Simulation summary

| formula | space group | case | functional | remark | result | measured |
|---|---|---|---|---|---|---|
| CdSn3O4 | - | sheet, -1% uniaxial strain in its plane, at right angles to a shortest lattice vector | HSE06@PBE | - | calculated smallest direct gap 2.571 eV | - |
| B1 ZrN | - | - | PBE | - | ΔE_f -1.99 eV/atom | formation enthalpy -365.3 kJ/mol (298 K, NIST-JANAF thermochemical tables) |
| GaBP2 | P-4m2 | - | RPBE+D3 | without LO-TO splitting | top zone-centre optical mode 673 cm-1 | - |
| Mg2SnSiP4 | C2 | - | PBE | - | atomic volume 23.3 Å³/atom | - |